DFT results

PTaO<sub>4</sub> [Cmmm]; MACE-MPA-0 (machine-learned potential); shear modulus (Hill average) 93.21 GPa; Young's modulus (Hill average) 227.7 GPa; Poisson's ratio (Hill average) 0.222; longitudinal speed of sound in a polycrystal 5.927 km/s; transverse speed of sound in a polycrystal 3.545 km/s; elastic Debye temperature 536.9 K
Co<sub>2</sub>As (dicobalt arsenide) [P4/nmm]; DFT-PBEsol; net moment 0.25 μB/atom
Ga<sub>2</sub>PCl [R-3m]; PET-OMAD-S (machine-learned potential); lowest optical phonon at the zone centre (negative if imaginary) 55.50 cm⁻¹
B2 CoFe [Pm-3m], -3% uniaxial strain along [110], other dimensions held; DFT-PBEsol; net moment 2.19 μB/atom; vs expt.: unstrained CoFe (ordered CsCl type, Pm-3m): saturation moment per atom 2.5 μB (298 K, atomically ordered, approximate value)
Si<sub>5</sub>CGe<sub>4</sub> [Imm2]; DFT (LDA) (remark: without LO-TO splitting); top optical phonon 738 cm-1
Ti<sub>2</sub>Ni [I4/mcm], on the lattice of Zr2Ni; DFT-PBEsol; density of states within about 0.2 eV of the Fermi level 2.088 states/eV per atom
GaAlAs<sub>2</sub> [P3m1]; AM05; volume 22.9 Å³/atom
half-Heusler HfNiSi, +0.75% uniaxial strain along [001]; PET-OMat-S (machine-learned potential); lowest optical phonon at the zone centre (negative if imaginary) 239.3 cm⁻¹
Sc2Ge3Se6 [R3m]; DFT-PBEsol; density of states within about 0.4 eV of the Fermi level 0.197 states/eV per atom
CdMnSe<sub>2</sub> [C2/m], -1% biaxial strain in the (010) plane; DFT-PBEsol; volume 20.6 Å³/atom
Hf<sub>3</sub>Ti<sub>2</sub>CrN<sub>6</sub> [Pm]; PET-OMat-S (machine-learned potential) (remark: without LO-TO splitting); top optical phonon 586 cm-1
BiSbTe<sub>3</sub>, isolated sheet; DFT-r2SCAN; calculated smallest direct gap 1.186 eV
CdMnZnS3 [Imm2], +1.5% biaxial strain in the (001) plane; DFT-PBEsol; lattice constant a 3.927 Å; lattice constant b 3.944 Å; lattice constant c 16.48 Å; density 4.279 g/cm³; mean distance to the nearest neighbour 2.372 Å; shortest distance from Zn to its first shell of neighbours 2.340 Å
NaFeF<sub>3</sub> (sodium iron trifluoride) [Cmcm]; DFT-PBE; largest spin moment on one atom 3.659 μB; vs expt.: NaFeF3 (Pnma): ordered moment 4.25 μB (for Fe, at 2 K, by neutron diffraction, on a powder)
Ga2TeSe [R3m], -2.25% biaxial strain in the (0001) plane; MACE-MPA-0+D3(BJ) (machine-learned potential); volume 26.2 Å³/atom
TaIrO<sub>4</sub> [P2<sub>1</sub>/c]; LAK; volume 11.8 Å³/atom
Fe<sub>2</sub>N<sub>3</sub> [P-3m1]; DFT-PBEsol (remark: without LO-TO splitting); top optical phonon 1392 cm-1
NbP (niobium phosphide) [F-43m]; SevenNet-l3i5 (machine-learned potential); energy of formation -0.14 eV/atom
Ba3Ga3Si2TaO14 [P321]; DFT (LDA); volume 13.8 Å³/atom; vs expt.: volume 14.17 Å³/atom (298 K, diffraction)
SnSi<sub>3</sub>C<sub>4</sub> [Amm2], -0.8% uniaxial strain along [100]; DFT-r2SCAN; volume 11.6 Å³/atom
TiTa<sub>3</sub>Nb<sub>2</sub>C<sub>3</sub> [Cm], -1% biaxial strain in the (001) plane; DFT-PBEsol; volume 13.3 Å³/atom
In<sub>3</sub>GaO<sub>6</sub> [R32]; DFT-PBEsol; volume 12.0 Å³/atom
wurtzite aluminum arsenide [P6<sub>3</sub>mc]; GW (G0W0 from PBE); calculated band gap 2.31 eV; vs expt.: AlAs (zinc blende, F-43m): band gap 2.2 eV (300 K)
half-Heusler TaFeSb; GW (G0W0 from PBE); calculated band gap 0.53 eV; vs expt.: band gap 0.53 eV (room-temperature FTIR reflectance)
w-boron nitride; PBE+D3(BJ); volume 5.9 Å³/atom; vs expt.: BN (F-43m): volume 5.91 Å³/atom (diffraction)
WSSe [P-3m1], +2% uniaxial strain along [11-20], other dimensions held; GFN1-xTB (tight binding); hole mass (harmonic mean over directions) 0.702 m_e; energy relative to the unstrained cell 4.071 meV/atom; uniaxial stress, positive in tension 3.535 GPa
AuInF<sub>4</sub> [Cmmm]; B3LYP; calculated smallest direct gap 1.762 eV
KSnAs [P6<sub>3</sub>/mmc]; SevenNet-l3i5 (machine-learned potential); energy of formation -0.20 eV/atom
Ti<sub>6</sub>C<sub>5</sub>N [P-3m1]; DFT-r2SCAN; density 4.969 g/cm³; mean distance to the nearest neighbour 2.143 Å; lattice constant a 3.055 Å; lattice constant c 14.94 Å; mean distance from the Ti site to its 6 nearest neighbours 2.159 Å
Co<sub>10</sub>Pd<sub>5</sub>Ni [Pm]; r²SCAN+rVV10 (remark: doubtful: it includes the strain energy of another functional's geometry); energy of formation 0.02 eV/atom
SnGe<sub>3</sub>Si<sub>2</sub>N<sub>8</sub> [Pm]; DFT-PBE (remark: doubtful); hole mass (harmonic mean over directions) 1.688 m_e
Mo<sub>2</sub>SeS<sub>3</sub>, isolated sheet, +1.6% biaxial strain in its plane; PW91; mean electron mass 0.45 m_e